Within DFT (PBEsol), the L10 NiPd(110) surface (slab thickness = 11.3 Å) is found to have a WF of 5.09 eV. Within DFT (PBE), pyrophanite (manganese titanate) (remark: not the ground state) is found to have a net magnetic moment μ of 1.00 μB/atom. Within DFT (PBEsol), Ge2Sb2Te5 (space group Cm) is found to have a crystal density of 6.334 g/cm^3, an average nearest-neighbour interatomic distance of 2.848 Å, a cell length a of 13.36 Å, a unit cell dimension b of 6.010 Å, a lattice constant c of 9.435 Å and an interaxial angle β in the conventional cell of 134.7 degrees. When Ge2Sb2Te5 (phase not stated) is measured, the density is 6.15 g/cm³ (approximate). Within DFT (LDA), the trigonal CaSr2F6(11-20) surface (space group P-3m1, no. 164) (slab thickness = 5.9 Å) is found to have a calculated Eg (direct) of 5.488 eV. Within DFT (PBE), a neutral O-site vacancy (site 3 of 3) in orthorhombic Zn2MgO3 (space group Cmc21, no. 36) (24-atom host supercell) is found to have an average outward displacement of the defect's nearest neighbors of -0.104 Å and a greatest distance moved by any host atom of 0.286 Å. Within DFT (PBEsol), monoclinic Al6Ni2TaTi3 (space group P2/m, no. 10) is found to have a formation energy per atom of -0.44 eV atom⁻¹. A (110) film of Nb (about 12 Å thick, with Ni for the outermost Nb) was studied in DFT (PBE), where its electronic DOS in a window of about ±0.2 eV centered on the Fermi energy equals 1.269 states/eV per atom. Within MACE-MPA-0 (machine-learned potential), orthorhombic Ti2N2O (space group Cmc21, no. 36) (remark: without LO-TO splitting) is found to have a highest optical phonon frequency at Γ of 743 cm⁻¹. Within DFT (r2SCAN), a neutral Fe vacancy in NiFe (space group R-3m) (32-atom cell, Ni-rich) (remark: doubtful: it includes the strain energy of another functional's geometry) is found to have a formation energy of 1.68 eV. PbSi2C3 (space group P63mc) was studied in HSE06+D3(BJ), where its calculated width of the largest electronic gap close to EF equals 1.218 eV and its calculated energy gap between occupied and unoccupied states equals 1.218 eV. the orthorhombic TiGeSi(010) surface (space group Fdd2, no. 43) (slab thickness = 10.8 Å) was studied in DFT (PBEsol), where its average nearest-neighbour interatomic distance equals 2.563 Å, its film thickness t from the outermost nuclear positions equals 8.842 Å and its closest atom–atom distance equals 2.535 Å. the trigonal TiNbN2(11-20) surface (space group P3m1, no. 156) (slab thickness = 8.0 Å) was studied in DFT (PBE), where its electronic DOS in a window of about ±0.2 eV centered on the Fermi energy equals 0.597 states/eV per atom. A neutral Ag-site vacancy (8-fold site) in beta-silver telluride (space group P21/c, no. 14) (24-atom host supercell) was studied in optB88-vdW, where its electronic DOS in a window of about ±0.4 eV centered on the Fermi energy equals 0.306 states/eV per atom. Within DFT (LDA), a neutral As-site vacancy (site 5 of 7) in monoclinic Ga3B4As7 (space group Cm, no. 8) (42-atom host supercell) (remark: doubtful) is found to have a net spin magnetic moment per cell of 0.001 Bohr magnetons and a maximum site-projected spin moment of 0.000 Bohr magnetons. Within DFT (r2SCAN), monoclinic Au2As3 (space group C2/m, no. 12) is found to have a crystal density of 9.135 g/cm^3, an average nearest-neighbour interatomic distance of 2.441 Å, a cell length a of 6.169 Å, a unit cell dimension b of 15.45 Å, a lattice constant c of 5.029 Å and an interaxial angle β in the conventional cell of 110.2 degrees. Within revPBE+D3(BJ), rhombohedral indium monosulfide (space group R3m, no. 160) is found to have a calculated Eg (direct) of 0.813 eV. When InS (orthorhombic, Pnnm) is measured, the smallest direct gap is 2.58 eV (single crystal, 10 K, optical absorption).